orthorhombic PtRhRe [Pnma]
functional: r2SCAN
enthalpy of formation: -0.18 eV per atom

monoclinic Zn5PbP2Br6 [Pm]
functional: r2SCAN+rVV10
enthalpy of formation: -0.72 eV per atom

orthorhombic Sn2InPt3Nb2 [Imm2]
functional: r2SCAN
enthalpy of formation: -0.46 eV per atom

tetragonal KRbCl2F2 [I4mm]
functional: r2SCAN+rVV10
enthalpy of formation: -2.06 eV per atom

trigonal Hg2Ag2LaCs [P-3m1]
functional: r2SCAN
enthalpy of formation: -0.28 eV per atom

NaScZr2N4 [R-3m]
functional: r2SCAN
enthalpy of formation: -1.74 eV per atom

Na2GaAlSi2O8 [P21]
functional: r2SCAN
enthalpy of formation: -2.74 eV per atom

orthorhombic AuLa3 [Cmcm]
functional: r2SCAN
enthalpy of formation: -0.46 eV per atom

orthorhombic BiAgSeBr2 [Cmcm]
functional: r2SCAN+D4
enthalpy of formation: -0.56 eV per atom

hexagonal Ir3UB2 [P6/mmm]
functional: r2SCAN
enthalpy of formation: -0.61 eV per atom

monoclinic AcCsGeTe4 [P21]
functional: r2SCAN
enthalpy of formation: -1.10 eV per atom

rhombohedral HfCdF6 [R-3]
functional: r2SCAN
enthalpy of formation: -3.49 eV per atom

tetragonal HgNa2I4 [P-4m2]
functional: HSE06
enthalpy of formation: -0.88 eV per atom

orthorhombic TiRb2Se3 [Cmcm]
functional: r2SCAN+rVV10
enthalpy of formation: -1.47 eV per atom

triclinic Tc4O11F6 [P-1]
functional: r2SCAN+rVV10
enthalpy of formation: -1.68 eV per atom

orthorhombic PbAg2Ba2 [Immm]
functional: r2SCAN
enthalpy of formation: -0.46 eV per atom

LiB6C [Amm2]
functional: r2SCAN
enthalpy of formation: -0.27 eV per atom

rhombohedral TiCdO3 [R3c]
functional: r2SCAN
enthalpy of formation: -2.52 eV per atom
expt.: TiCdO3 (R-3): formation enthalpy -2.551 eV/atom (298 K, Barin's thermochemical tables)

tetragonal SrCs2I2Cl2 [I4/mmm]
functional: r2SCAN+rVV10
enthalpy of formation: -2.26 eV per atom

orthorhombic Na3Be2N5 [Aea2]
functional: r2SCAN
enthalpy of formation: -0.45 eV per atom

rhombohedral Be17Ti2 [R-3m]
functional: r2SCAN
enthalpy of formation: -0.21 eV per atom

rhombohedral MgLi4P2 [R3m]
functional: r2SCAN
enthalpy of formation: -0.82 eV per atom

NaThTeF3 [P3m1]
functional: r2SCAN
enthalpy of formation: -3.23 eV per atom

SbBr2 [P4/nbm]
functional: r2SCAN+D4
enthalpy of formation: -0.47 eV per atom

RuP8 [C2/m]
functional: r2SCANh
enthalpy of formation: -0.25 eV per atom

cubic GaPd2Ca [Fm-3m]
functional: r2SCAN
enthalpy of formation: -0.61 eV per atom

Ni5Be4Si3 [R-3m]
functional: PBEsol
enthalpy of formation: -0.52 eV per atom

rhombohedral TiAs2S2 [R-3m]
functional: PBE+D3
enthalpy of formation: -0.79 eV per atom

trigonal CuSb2Te2I [P-3m1]
functional: r2SCAN
enthalpy of formation: -0.09 eV per atom

rhombohedral Ti2BiLiO6 [R3]
functional: r2SCAN
enthalpy of formation: -2.64 eV per atom

tetragonal VNbZr2Sb2 [P-4m2]
functional: r2SCAN
enthalpy of formation: -0.56 eV per atom

rhombohedral CrCuS2 [R3m]
functional: r2SCAN+rVV10
enthalpy of formation: -0.78 eV per atom